| Formula | Space group | System | measured | Functional | Remark | Result |
|---|---|---|---|---|---|---|
| LiBa2RuO6 | Fm-3m, cubic | - | - | SevenNet-0 (machine-learned potential) | - | Hill-averaged shear modulus G_H 39.43 GPa; polycrystalline Young's modulus (Hill) 102.6 GPa; polycrystalline Poisson's ratio ν (Hill average) 0.301; speed of sound (longitudinal, polycrystalline) 4.866 km/s; transverse wave speed c_T in a polycrystalline solid 2.595 km/s; elastic Debye temperature θ_D 361.8 K |
| MgCu2SiSSe3 | Cm, monoclinic | +1.6% equibiaxial strain in (001) | - | PBEsol | - | hole effective mass (harmonic mean over directions) 0.396 mₑ; strain energy per atom 2.540 meV per atom; ⟨σ_∥⟩ (tension positive) 1.223 GPa |
| SrCo2SiGe | I4mm, tetragonal | - | - | TM | - | cell volume per atom 16.4 A^3/atom |
| BeSe2 | Pnnm, orthorhombic | - | - | CAM-B3LYP | - | calculated E_g 4.05 eV |
| MoMnCrO6 | P312, trigonal | - | - | MACE-MPA-0 (machine-learned potential) | not the ground state | cell volume per atom 10.6 A^3/atom |
| Sc2FeAl4Ge2 | I4/mmm | - | - | LAK | - | DOS within ~0.2 eV of E_F 0.401 states/eV per atom |
| SrAg2Si2 | I4/mmm, tetragonal | +1% equibiaxial strain in (001) | unstrained SrAg2Si2 (I4/mmm): volume 20.11 Å³/atom (diffraction) | r²SCAN | - | cell volume per atom 20.4 A^3/atom |
| Mn3Ga5 | Pmmm, orthorhombic | - | - | MVS | - | magnetic moment per atom 1.34 μ_B/atom |
| SrVF6 | R-3m, rhombohedral | - | - | r²SCAN | - | cell volume per atom 12.7 A^3/atom |
| Rb4AuH3 | Fmmm, orthorhombic | - | - | PBEsol | doubtful | m_e* 0.37 mₑ |
| Ti6IrBi | Pm-3, cubic | P = 3 GPa | - | HISS | - | DOS within ~0.2 eV of E_F 0.270 states/eV per atom |
| MgHg4S2Se3 | R3m, rhombohedral | - | - | PBEsol | - | cell volume per atom 27.0 A^3/atom |
| tetragonal BIT | - | P = 2.5 GPa | - | HSE06 | doubtful: the result may have an error that comes from the set-up or the analysis | median energy of optical excitations 7.361 eV |
| Cu6Sn | R-3m | - | - | GFN1-xTB (tight binding) | - | minimum optical phonon frequency ω_min at the Γ point (imaginary modes negative) 55.12 cm^-1 |
| PdCo3SiGe3 | Cm, monoclinic | - | - | LDA | - | DOS within ~0.2 eV of E_F 0.593 states/eV per atom |
| MgCdSeTe | R3m, rhombohedral | +2% equibiaxial strain in (10-10) | - | r²SCAN | - | calculated E_g 1.29 eV |
| rock-salt strontium monoxide | - | +3% equibiaxial strain in (110) | unstrained SrO (NaCl structure, Fm-3m): smallest direct gap 5.79 eV (2 K, at X) | TASK | - | calculated E_g^dir 5.072 eV |
| stannite-type copper zinc tin sulphide | - | - | - | PBEsol | doubtful: the gap is so narrow that the bands may be crossed or inverted | calculated E_g 0.02 eV |
| C20H10N4O2 | P-1 | at 1 GPa | - | rVV10 | - | calculated E_g^dir 1.116 eV |
| NpOs2Si2 | I4/mmm, tetragonal | - | - | HSE06 | - | cell volume per atom 16.8 A^3/atom |
| Tl2PbBr4 | C2/m, monoclinic | -1.2% uniaxial deformation along [100] | - | GLLB-SC | - | m_e* 0.36 mₑ |
| La2ScFeO6 | P-6m2 | - | - | MS2 | - | formation energy per atom -2.74 eV/atom |
| CdH2F4 | Fddd, orthorhombic | - | - | vdW-DF2 | - | calculated E_g 4.23 eV |
| Au2GaSe3 | Cc, monoclinic | - | - | MACE-MPA-0 (machine-learned potential) | - | minimum optical phonon frequency ω_min at the Γ point (imaginary modes negative) 14.81 cm^-1 |
| Sc3C | R-3c, rhombohedral | - | - | PBEsol | - | formation energy per atom -0.28 eV/atom |
| HfW3C2N2 | R-3m, rhombohedral | - | - | OFR2 | - | cell volume per atom 10.7 A^3/atom |
| InTlF6 | R-3, rhombohedral | - | - | SOGGA11 | doubtful: it relaxed to a cell whose proportions differ from the given one's by over 8% | formation energy per atom -2.10 eV/atom |
| NaMoIn2F6 | Fm-3m, cubic | - | - | LDA | doubtful: it includes the strain energy of another functional's geometry | formation energy per atom -2.22 eV/atom |
| MgIn2ZrN4 | Pmm2 | - | - | HSE06 | - | calculated E_g 1.25 eV |
| Mg3La3RuPd2 | P-62m | - | - | BLYP | - | DOS within ~0.2 eV of E_F 0.708 states/eV per atom |
| ZrGeO4 (zirconium orthogermanate) | R-3m, rhombohedral | - | - | LDA | - | hole effective mass (harmonic mean over directions) 0.967 mₑ |
| CdMgZn3O5 | P1, triclinic | +1.2% uniaxial deformation along [010] | - | HSE06 | - | maximum first-shell O–neighbour separation r_max 2.199 angstrom; average lateral strain -0.431 % |